| compound | space group | observed | method | remark | result |
|---|---|---|---|---|---|
| Al0.5Ga0.5P/Al0.0625Ga0.9375As0.8125P0.1875 on GaP(001) | - | - | HSE06+SOC | - | CBO (Al0.0625Ga0.9375As0.8125P0.1875 relative to Al0.5Ga0.5P) 0.270 eV; VBO (Al0.5Ga0.5P relative to Al0.0625Ga0.9375As0.8125P0.1875) -0.871 eV; computed bandgap of Al0.5Ga0.5P 2.21 eV; computed bandgap of Al0.0625Ga0.9375As0.8125P0.1875 1.61 eV |
| hexagonal C(0001)/ZnPdF6(0001) stack | - | - | r²SCAN+rVV10 | - | minimum distance across the interface d_min 2.92 Å; interfacial dipole energy -3.86 eV |
| SnSe on SnS | - | - | r²SCAN+rVV10 | - | adhesion energy 22.4 meV Å⁻²; interlayer distance d 3.24 Å; interface dipole potential step 0.0250 eV |
| bilayer with CdPSe3 on top of WSeTe | - | - | HSE06 with r²SCAN's spin-orbit shift | - | computed bandgap of WSeTe 1.49 eV; computed bandgap of CdPSe3 2.37 eV |
| Rb2S(110) contacted by Ag(111), coincidence cell 3 | - | - | r²SCAN+rVV10 with HSE06 band edges | this method failed a lab check: a barrier's change between two metals on one substrate | electron Schottky barrier 0.955 eV; hole Schottky barrier 2.01 eV |
| Ti2AlN(0001)/K2SO4(001) stack, coincidence cell 2 | - | - | r²SCAN+rVV10 | - | minimum distance across the interface d_min 2.18 Å; interfacial dipole energy 4.48 eV |
| Ag(100)/SrZn2P2(10-11) stack, coincidence cell 2 | - | - | r²SCAN+rVV10 | - | minimum distance across the interface d_min 2.58 Å; interfacial dipole energy 1.01 eV |
| P-3m1 Er2O2Se(01-11) on Pm-3m SrTiO3(100) | - | - | r²SCAN+rVV10 | - | separation work 1.65 J m⁻²; minimum distance across the interface d_min 2.00 Å; interfacial dipole energy -0.133 eV |
| Cd4TeS3 | P-43m | - | DFT (r2SCAN) | - | V/N 27.6 Å³/atom |
| Sn(100)/LuS(100) stack | - | - | r²SCAN+rVV10 | - | separation work 1.39 J m⁻²; minimum distance across the interface d_min 3.01 Å; contact potential difference Φ(Sn) − Φ(LuS) 1.59 eV |
| Pm-3m MgAg(100) on P42/nmc ZrO2(001) | - | - | r²SCAN+rVV10 with HSE06 band edges | this method failed a lab check: a barrier's change between two metals on one substrate | electron Schottky barrier 0.627 eV; hole Schottky barrier 5.07 eV |
| AgCdAlTe3 | I-42d | - | DFT (r2SCAN) | - | r2SCAN high-frequency relative permittivity 7.57 |
| PdCoO2(0001)/Sc5Si3(10-10) stack | - | - | r²SCAN+rVV10 | - | separation work 5.51 J m⁻²; minimum distance across the interface d_min 1.96 Å; contact potential difference Φ(PdCoO2) − Φ(Sc5Si3) 4.74 eV |
| Xe(100)/Ge(100) stack | - | - | r²SCAN+rVV10 | - | separation work 0.160 J m⁻²; minimum distance across the interface d_min 3.83 Å; interfacial dipole energy -0.317 eV |
| SrMg2Sb2(0001)/LiZnP(110) | - | - | r²SCAN+rVV10 with HSE06 band edges | - | VBO (SrMg2Sb2 relative to LiZnP) 0.450 eV; CBO (SrMg2Sb2 relative to LiZnP) -0.108 eV |
| InP(110)/MoSe2(0001) | - | - | r²SCAN+rVV10 with HSE06 band edges | - | VBO (InP relative to MoSe2) -0.121 eV; CBO (InP relative to MoSe2) -0.141 eV |
| MoSe2(0001)/Ba2NF(10-14) stack | - | - | r²SCAN+rVV10 | - | separation work 0.600 J m⁻²; minimum distance across the interface d_min 3.37 Å; interfacial dipole energy 1.99 eV |
| InVO4(011)/cubic PbTiO3(100) stack | - | - | r²SCAN+rVV10 | - | separation work 1.26 J m⁻²; minimum distance across the interface d_min 1.97 Å; interfacial dipole energy 0.751 eV |
| Pt2B(0001)/SnSe2(0001) stack | - | - | r²SCAN+rVV10 | - | minimum distance across the interface d_min 2.39 Å; interfacial dipole energy 0.129 eV |
| NdB6(111)/LaSe(100) stack | - | - | r²SCAN+rVV10 | - | separation work 1.18 J m⁻²; minimum distance across the interface d_min 2.64 Å; contact potential difference Φ(NdB6) − Φ(LaSe) 1.74 eV |
| Ti2O(01-11)/InP(110) stack | - | - | r²SCAN+rVV10 | - | minimum distance across the interface d_min 2.35 Å; interfacial dipole energy -0.946 eV |
| Zr(0001)/LaYO3(100) stack | - | - | r²SCAN+rVV10 | this method failed a lab check: work of separation | separation work 2.00 J m⁻² |
| CsBr(110)/Dy2O3(110) | - | - | r²SCAN+rVV10 with HSE06 band edges | 4f levels left out | VBO (CsBr relative to Dy2O3) -0.313 eV; CBO (CsBr relative to Dy2O3) -0.238 eV |
| ScNbO4(010) contacted by δ-NbN(100) | - | - | r²SCAN+rVV10 with HSE06 band edges | this method failed a lab check: a barrier's change between two metals on one substrate | electron Schottky barrier 0.447 eV; hole Schottky barrier 4.69 eV |
| CuS2(100)/TiN(100) stack | - | - | r²SCAN+rVV10 | - | separation work 1.47 J m⁻²; minimum distance across the interface d_min 2.51 Å; contact potential difference Φ(CuS2) − Φ(TiN) 2.65 eV |
| Fm-3m TiC(100) on F-43m AgI(100) | - | - | r²SCAN+rVV10 | this method failed a lab check: work of separation | separation work 0.532 J m⁻² |
| Ge3Te2Se | P3m1 | - | r²SCAN+rVV10 | - | ΔEf -0.08 eV atom⁻¹ |
| LiNbO2(0001)/AlF3(10-11) stack | - | - | r²SCAN+rVV10 | - | separation work 0.494 J m⁻²; minimum distance across the interface d_min 1.91 Å; interfacial dipole energy -3.06 eV |
| TlLaF4 | P4/mmm | - | DFT (r2SCAN) | - | strain ε of the best symmetry-retaining coincidence lattice with Si(001) 6.0 %; minimum matching area on Si(001) within 2% lattice mismatch 133 Å²; misfit strain for the best simple symmetry-preserving match to Si(001) 6.0 %; ε_misfit on Si(001) (best simple lattice match) 6.0 % |
| BeSe | P63/mmc | BeSe (zinc blende (B3), F-43m): bulk modulus = 92.2 GPa (powder, 300 K) | DFT (r2SCAN) | - | B0 93 GPa |
| Sr2PdO3(001)/SrTiO3(110) | - | - | r²SCAN+rVV10 with HSE06 band edges | - | VBO (Sr2PdO3 relative to SrTiO3) 1.86 eV; CBO (Sr2PdO3 relative to SrTiO3) 0.559 eV |
| Ga3Ag/SiO2 gate stack | - | - | DFT (r2SCAN) | a learned potential made the glass | effective work function of the metal on the dielectric 4.09 eV; work function of the separated electrode 4.24 eV; work of adhesion Wad for rigid separation 0.112 J m⁻² |